CuCN2 [R-3m] by PET-OMAD-S (machine-learned potential) -> V/N 9.8 Å3/atom; vs experiment: CuCN2 (Cmcm): volume 10.86 Å³/atom (diffraction)
CdMg4S2Se3 [I-4m2] by PBEsol+D3(BJ) -> V/N 24.9 Å3/atom